First-principles data

We ran DFT-HSE06 on an isolated sheet of Hf2TiS6 in C2/m (1 layer) and found that its electron affinity is 5.3 eV. We ran DFT (LDA) on an isolated sheet of SnSe2 and found that its electron affinity is 5.6 eV. We ran PBE+D3 on SnGe5(11-20) surface in P3m1 (4.2 Å film, hydrogen-capped) and found that its electron affinity is 3.4 eV. We ran rVV10 on an isolated sheet of 2H-MoTe2 in P6_3/mmc (1 layer) and found that its electron affinity is 4.0 eV. Measurements on MoTe2 (P63/mmc) find an electron affinity of 4.14 eV (film, 5.6 nm, UPS valence edge combined with the Tauc gap). We ran DFT-PBE on the (110) surface of TlAs in F-43m (13.5 Å film) and found that its electron affinity is 4.6 eV. When an isolated sheet of WMoSe4 in C2/m (1 layer) is calculated with DFT (LDA), the electron affinity is 3.9 eV. When an isolated sheet of Cr2I5Cl is calculated with revPBE (remark: doubtful), the electron affinity is 4.6 eV. We ran DFT-HSE06 on an isolated sheet of Sc2Ge2Se5 in P-3m1 (1 layer) and found that its electron affinity is 4.7 eV.